We ran DFT (r2SCAN) on Ca2Mg2NiAs3 in P63/mmc and found that its shear modulus μ is 41 GPa and its elastic modulus is 100 GPa.

When Bi₄Ag₄Ba₃ in Immm is calculated with DFT (r2SCAN), the atomic volume is 30.4 A^3/atom.

When the (101) surface of Ag2HgSnS4 in I-42m is calculated with DFT (r2SCAN), the surface energy γ is 0.32 J/m^2.

When Ga₆Co₅ in Immm is calculated with DFT-PBEsol, the average energy of a set of vacancies is 0.76 eV.

We ran r2SCAN+U+rVV10 on chromium dioxide in Pnma and found that its calculated bandgap energy is 0.00 eV.

When PbBaSi₂O₆ in P2₁ is calculated with DFT (r2SCAN), the atomic volume is 15.8 A^3/atom. Experimentally, PbBaSi2O6 (Cmcm) has a volume of 15.51 Å³/atom (296 K, diffraction).

We ran DFT (r2SCAN) on the (21̄1̄4) face of trigonal V₆C₅ and found that its vacuum work function is 4.12 eV.

We ran DFT (r2SCAN) on Mn3Ni2RhP3 in Amm2 and found that its shear modulus μ is 76 GPa and its elastic modulus is 195 GPa.

When RuSeS in P2₁3 is calculated with DFT (r2SCAN), the formation enthalpy is -0.59 eV atom⁻¹.

We ran DFT-PBEsol on CuRu₆₃ in Fmm2 and found that its shear modulus μ is 209 GPa and its elastic modulus is 522 GPa.

We ran DFT (r2SCAN) on skutterudite CoAs3 in Im-3 and found that its magnetic moment per atom is 0.00 μ_B/atom.

When Sc₅O₂ in C2/m is calculated with DFT (LDA), the atomic volume is 15.9 A^3/atom.

When Ga₃Fe₃Mn₂ in C2/m is calculated with DFT (r2SCAN), the max. atomic moment is 3.33 Bohr magnetons, the net magnetization is 1.57 T, the magnitude of the spin polarisation of the Fermi-level density of states is 12 % and the lowest energy among non-FM spin configurations, referenced to FM is 8.9 meV per magnetic atom.

When ErNaP₂S₆ in P1̄ is calculated with DFT (r2SCAN), the formation enthalpy is -1.08 eV atom⁻¹.

When NbNpBa₂O₆ in C2/m is calculated with DFT (r2SCAN) (remark: the magnetic order is undecided), the max. atomic moment is 3.16 Bohr magnetons, the net magnetization is 0.30 T, the magnitude of the spin polarisation of the Fermi-level density of states is 100 % and the lowest energy among non-FM spin configurations, referenced to FM is 2 meV per magnetic atom.

When TaAg₃Se₄ in P4̄3m is calculated with hybrid DFT (HSE06), the calculated smallest direct gap is 2.95 eV and the calculated E_gap with SO coupling is 2.43 eV.